Crystal & Space group & Functional & Result & expt. \\
\hline
AgCuPO4 & I-4 & HSE06 & max abs(m) in Cu atomic spheres 0.78 μ_B & - \\
SnCoNiF6 & P312 & HSE06 & max abs(m) in Co atomic spheres 2.66 μ_B; max abs(m) in Ni atomic spheres 1.76 μ_B & - \\
MnBiO4 & I41md & HSE06 & max abs(m) in Mn atomic spheres 3.38 μ_B & - \\
PbYbCuSe3 & Cmcm & HSE06 & max abs(m) in Yb atomic spheres 0.93 μ_B & - \\
C9H13Cl2CuN3 & P-1 & HSE06 & max abs(m) in Cu atomic spheres 0.70 μ_B & - \\
Cr2Ag5F12 & C2/m & HSE06 & max abs(m) in Cr atomic spheres 2.39 μ_B; max abs(m) in Ag atomic spheres 0.56 μ_B & - \\
Be2CdKF8 & C2/m & HSE06 & max abs(m) in F atomic spheres 0.42 μ_B & - \\
MnPb2SrBr8 & P2/m & HSE06 & max abs(m) in Mn atomic spheres 4.57 μ_B & - \\
CoK2Br2F2 & C2/m & HSE06 & max abs(m) in Co atomic spheres 2.53 μ_B & - \\
RbMgC2O6 & C2/c & HSE06 & max abs(m) in O atomic spheres 0.13 μ_B & - \\
MoK3H8 & I-42m & HSE06 & max abs(m) in Mo atomic spheres 0.39 μ_B & - \\
nickel phosphate (Ni3(PO4)2) & Cmce & HSE06 & max abs(m) in Ni atomic spheres 1.74 μ_B & - \\
Fe4CoBi5O15 & P1 & HSE06 & max abs(m) in Fe atomic spheres 3.81 μ_B; max abs(m) in Co atomic spheres 2.81 μ_B; max abs(m) in O atomic spheres 0.37 μ_B & - \\
Co8Sr8O23 & I4mm & HSE06 & max abs(m) in Co atomic spheres 3.01 μ_B; max abs(m) in O atomic spheres 0.32 μ_B & - \\
UBa3Li2O6 & C2/m & HSE06 & max abs(m) in U atomic spheres 0.88 μ_B & - \\
Na2YVF8 & Cmmm & HSE06 & max abs(m) in V atomic spheres 1.52 μ_B & - \\
C12H12AgCuN3O7 & P-1 & HSE06 & max abs(m) in Cu atomic spheres 0.75 μ_B & - \\
Mn4Ta2O9 & Cc & HSE06 & max abs(m) in Mn atomic spheres 4.18 μ_B & Mn4Ta2O9 (trigonal corundum-derived, P-3c1): ordered moment 4.8 μB (for Mn, 1 K, powder neutron diffraction) \\
Pd3LaBa4O12 & C2/m & HSE06 & max abs(m) in O atomic spheres 0.15 μ_B; max abs(m) in Pd atomic spheres 0.12 μ_B & - \\
Mn3Fe2CrP6O24 & P1 & HSE06 & max abs(m) in Fe atomic spheres 4.04 μ_B; max abs(m) in Mn atomic spheres 3.31 μ_B; max abs(m) in Cr atomic spheres 2.38 μ_B & - \\
C4H12Cl9NW3 & P-3m1 & HSE06 & max abs(m) in W atomic spheres 0.65 μ_B & - \\
PdBiF6 & Fm-3m & HSE06 & max abs(m) in Pd atomic spheres 0.73 μ_B & - \\
AcCrOsO6 & P312 & HSE06 & max abs(m) in Cr atomic spheres 2.38 μ_B; max abs(m) in Os atomic spheres 0.90 μ_B; max abs(m) in O atomic spheres 0.11 μ_B & - \\
Fe2Ra3O6 & I4/mmm & HSE06 & max abs(m) in Fe atomic spheres 3.77 μ_B; max abs(m) in O atomic spheres 0.22 μ_B & - \\